formula & space group & system & functional & remark & result & observed \\
\hline
Pd2Zn3 & P-3m1, #164 & - & MACE-MPA-0 (machine-learned potential) & - & elastic tensor component C44 12.85 GPa; Poisson's ratio (Voigt–Reuss–Hill average) 0.396; polycrystalline longitudinal sound velocity 3.825 km s⁻¹; polycrystalline shear wave velocity 1.590 km s⁻¹; θD^el 210.1 K & - \\
GeSi5 & C222, #21 & (001) biaxial strain, ε = +3% & r2SCAN & doubtful: the gap is so narrow that the bands may be inverted & mh* (harmonic average over directions) 0.204 m_0 & - \\
C14 TaCo2 & P63/mmc, #194 & +1.5% strain applied along the [11-20] axis & PBEsol & - & cell volume per atom 12 Å^3/atom & unstrained TaCo2 (Fd-3m): volume 12.59 Å³/atom (diffraction) \\
Ta8V & I4/mmm & - & SevenNet-l3i5 (machine-learned potential) & - & bulk modulus B 191 GPa & - \\
K2NiH4 & I4/mmm, #139 & at the lattice parameters of Rb2NiH4 & r2SCAN & - & mean NN distance 1.932 Å; avg. NN distance at the K site (8 neighbors) 2.933 Å & - \\
MgCd5S6 & C222, #21 & - & PBEsol & - & conduction-band effective mass 0.15 m_0 & - \\
HfZrPdS6 & P1, #1 & (010)-plane biaxial strain: +2%, cell clamped out of plane & r2SCAN & - & conduction-band effective mass 0.70 m_0 & - \\
CsNa2Bi & R3m, #160 & - & PBEsol & - & DOS within ~0.2 eV of EF 0.202 states/eV per atom; mean Fermi speed 1.583 10⁵ m/s & - \\
YNiSb & F-43m, #216 & (001) biaxial strain, ε = -0.8% & HSE06 & - & computed energy band gap 0.4 eV & - \\
Tl2CdTiS4 & I-42m & - & r2SCAN & - & mh* (harmonic average over directions) 0.774 m_0 & - \\
RbIrF6 & R-3m, #166 & - & r2SCAN & - & ρ 5.021 g cm⁻³; mean NN distance 2.029 Å; cell length a 7.742 Å; unit-cell parameter c 7.486 Å; avg. NN distance at the Rb site (12 neighbors) 2.994 Å & - \\
TiSn2S3Se3 & R3 & - & PET-OMat-S+D3(BJ) (machine-learned potential) & - & elastic tensor component C44 9.91 GPa; Poisson's ratio (Voigt–Reuss–Hill average) 0.285 & - \\
V2WO8 & Cmm2, #35 & - & r2SCAN & doubtful: two programs disagree under PBEsol & computed direct band gap 1.821 eV & - \\
Y2Cd3Si2 & C2/m, #12 & - & PET-OMat-S (machine-learned potential) & - & enthalpy of formation -0.4 eV per atom & - \\
TiMn4Mo5 & P4/mmm, #123 & - & r2SCAN & doubtful & magnetization M 0.5 Bohr magnetons per atom & - \\
TiPtNiZn & I-4m2, #119 & - & SevenNet-0 (machine-learned potential) & doubtful: it relaxed to a cell whose proportions differ from the given one's by over 8% & bulk modulus B 161 GPa & - \\